Computed values

We ran hybrid DFT (HSE06) on tetragonal Zr2TiHfO8 (P-42m) (+3% strain along [001], no Poisson relaxation) and found that its calculated minimum vertical band gap is 5.059 eV.
When orthorhombic Sn3GeSi2N8 (Imm2) (-2.4% (010) biaxial strain) is calculated with DFT (PBEsol), the calculated minimum vertical band gap is 0.694 eV.
When tetragonal NbScSr2O6 (I4/m) (+3% strain along [100], no Poisson relaxation) is calculated with r2SCANh, the calculated minimum vertical band gap is 4.197 eV.
We ran HSE06@PBE on cubic perovskite AlLaO3 (+1% (001) biaxial strain) and found that its calculated minimum vertical band gap is 5.168 eV. As measured, unstrained AlLaO3 (perovskite, R-3c) has a band gap of 5.6 eV.
When Li8GeO6 (R-3) (on the lattice of Li8SnO6) is calculated with PBE0@PBE, the calculated minimum vertical band gap is 6.002 eV.
When BiIn2GaSe6 (R3) (+1.8% shear strain between [11-20] and [0001]) is calculated with PBE0@PBE, the calculated minimum vertical band gap is 2.109 eV.
We ran SCAN on orthorhombic CsAsBr4 (Cmmm) and found that its calculated minimum vertical band gap is 1.887 eV.
We ran GW (G₀W₀@PBE) on tetragonal Hf2PbBaO6 (P4/mmm) and found that its calculated minimum vertical band gap is 4.174 eV.
We ran GW (G₀W₀@PBE) on rhombohedral ordered Sc0.5In0.5N (R-3m) and found that its calculated minimum vertical band gap is 3.323 eV.
When TiO2 (P42/nmc) (on the lattice of HfO2) is calculated with hybrid DFT (HSE06), the calculated minimum vertical band gap is 3.549 eV. In the lab, unstrained TiO2 (anatase, I41/amd) shows a smallest direct gap of 3.5 eV.
When hexagonal SiO2 (P6_222) (+2% (0001) biaxial strain) is calculated with HSE06@PBE, the calculated minimum vertical band gap is 7.603 eV. As measured, unstrained SiO2 (P42/mnm) has an optical gap of 8.75 eV (single crystal, 290 K, optical absorption threshold).
When ZnPb3O4 (P4mm) (+1% uniaxial strain along [100], other dimensions held) is calculated with HSE06@PBE, the calculated minimum vertical band gap is 2.736 eV.
When hexagonal Hg3AsSe4I (P6_3mc) is calculated with HSE06@PBE, the calculated minimum vertical band gap is 2.102 eV.
We ran DFT (r2SCAN) on PbSi3C4 (Cm) and found that its calculated minimum vertical band gap is 1.879 eV.
When orthorhombic ZrSrO3 (Pnma) (+1.5% [010] uniaxial strain) is calculated with HSEsol, the calculated minimum vertical band gap is 5.315 eV.
When GeSi2N4 (Imma) (-0.8% biaxial strain in the (001) plane) is calculated with DFT (PBEsol), the calculated minimum vertical band gap is 1.859 eV.
We ran DFT (PBEsol) on a nanosheet of Bi2Se3 and found that its calculated minimum vertical band gap is 1.180 eV.
We ran GW (G₀W₀@PBEsol) on cubic TiSrO3 (Pm-3m) (-1.5% (111) biaxial strain) and found that its calculated minimum vertical band gap is 3.712 eV. In experiments on unstrained TiSrO3 (cubic perovskite, Pm-3m), the smallest direct gap is 3.75 eV.
We ran LAK on cubic TiPbO3 (Pm-3m) (relaxed from Pmmm) and found that its calculated minimum vertical band gap is 2.192 eV.
When Sn3S5Se (P3m1) is calculated with r2SCAN+D3(BJ), the calculated minimum vertical band gap is 1.565 eV.
We ran PBE0@PBE on a sheet of AgBP2S6 and found that its calculated minimum vertical band gap is 3.035 eV.
When tetragonal TiSiC2 (P-4m2) is calculated with PBE0, the calculated minimum vertical band gap is 2.332 eV.
When alpha-SnO (P4/nmm) (+3% (001) biaxial strain) is calculated with r2SCAN+rVV10, the calculated minimum vertical band gap is 2.181 eV. When unstrained SnO (P4/nmm) is measured, the smallest direct gap is 2.27 eV.
When wurtzite CdS (P6_3mc) is calculated with GW (G₀W₀@PBE), the calculated minimum vertical band gap is 2.040 eV. Experiment gives it a band gap of 2.4 eV (295 K).